First-principles data

* LiAlSi in F-43m, -1% biaxial strain in the (110) plane: MACE-MPA-0 (machine-learned potential) volume 17 Å³/atom; vs experiment: unstrained LiAlSi (F-43m): volume 17.38 Å³/atom (diffraction)
* In2BAsSb2 in I-4m2: PET-OMat-S (machine-learned potential) lowest optical phonon at the zone centre (negative if imaginary) 43.05 cm⁻¹
* CTaTi in P3m1: PET-OMAD-S (machine-learned potential) (remark: doubtful: the cell is unstable against strain in DFT) shear modulus (Hill average) 94.85 GPa, Young's modulus (Hill average) 242.1 GPa, elastic constant C11 377.7 GPa, elastic constant C12 88.35 GPa, elastic constant C13 91.59 GPa, elastic constant C33 325.8 GPa
* rock-salt SrO in Fm-3m, -0.5% biaxial strain in the (111) plane: GW (G₀W₀@PBE) calculated band gap 4.9 eV; vs experiment: unstrained SrO (Fm-3m): band gap 5.7 eV
* GeC in R-3m: DFT-PBEsol lattice constant a 3.220 Å, lattice constant c 16.37 Å, density 5.740 g/cm³, mean distance to the nearest neighbour 1.777 Å, shortest distance from Ge to its first shell of neighbours 1.994 Å, longest distance from Ge to its first shell of neighbours 1.994 Å
* CHfMo in P3m1: DFT-PBEsol formation energy -0.5 eV/atom
* L10 GaTi in P4/mmm: DFT-PBE volume 16 Å³/atom
* ordered In₀.₅Al₀.₅P in P4̄m2, (100) in-plane biaxial strain of +2.4%, no out-of-plane cell relaxation: DFT-PBEsol mean electron effective mass 0.13 m_e
* ordered YAs₀.₇₅P₀.₂₅ in Pm3̄m: PET-OMAD-S (machine-learned potential) transverse speed of sound in a polycrystal 3.016 km/s, elastic Debye temperature 349.0 K
* high-pressure rhombohedral ClKO₃: DFT-PBEsol elastic constant C33 14.79 GPa, elastic constant C44 12.90 GPa, Poisson's ratio (Hill average) 0.236, longitudinal speed of sound in a polycrystal 3.513 km/s, transverse speed of sound in a polycrystal 2.065 km/s, elastic Debye temperature 269.0 K
* AlAsIn₂P₂ in P3m1: HSE06@PBE calculated smallest direct gap 1.769 eV
* In₂Ni in I4/mcm: DFT-PBEsol density 8.828 g/cm³, mean distance to the nearest neighbour 2.702 Å, lattice constant a 6.336 Å, lattice constant c 5.405 Å, mean distance from the Ni site to its 10 nearest neighbours 2.702 Å
* α-B in R-3m, -2.4% biaxial strain in the (10-10) plane: PW91 (remark: doubtful) mean electron effective mass 2.70 m_e; vs experiment: unstrained B (β-rhombohedral, R-3m): electron mass 4.5 m_e
* ordered Ge₀.₂₅Si₀.₇₅ in Fmm2, uniaxially strained by +1% along [100]: RPBE energy relative to the unstrained cell 1.013 meV/atom, uniaxial stress, positive in tension 1.442 GPa
* D022 Al₃Ti in I4/mmm: DFT-PBEsol bulk modulus 112 GPa; vs experiment: bulk modulus 105.6 GPa (tI8, polycrystal, average of single-crystal constants)
* KLaS2 in R-3m, +1.5% biaxial strain in the (0001) plane: DFT-PBEsol energy relative to the unstrained cell 3.432 meV/atom, mean in-plane stress, positive in tension 1.326 GPa